Calculated properties

compound	symmetry	case	functional	mean atomic volume [Å³ per atom]	expt.
LaTa3O9	Pnma	-	r²SCANh	12.1	volume = 12.11 Å³/atom (diffraction)
HgP<sub>4</sub>	P-3m1, trigonal	-	r²SCAN+D4	22.4	-
Mo	Im-3m	-	DFT-r2SCAN	15.7	volume = 15.57 Å³/atom (diffraction)
Sr2CoO3	Immm	-	DFT-r2SCAN	14.4	-
CdEr<sub>4</sub>S<sub>7</sub>	Cm, monoclinic	-	r²SCAN+rVV10	21.7	-
tin(II) oxide (SnO)	Cmcm, orthorhombic	-	r²SCAN+rVV10	18.0	SnO (P4/nmm): volume = 17.46 Å³/atom (diffraction)
wurtzite lithium iodide	-	-	r²SCAN+rVV10	32.1	LiI (Fm-3m): volume = 27.00 Å³/atom (diffraction)
Ag<sub>3</sub>Mg<sub>3</sub>Zn<sub>8</sub>	Pm-3m, cubic	no spin	DFT-r2SCAN	18.1	-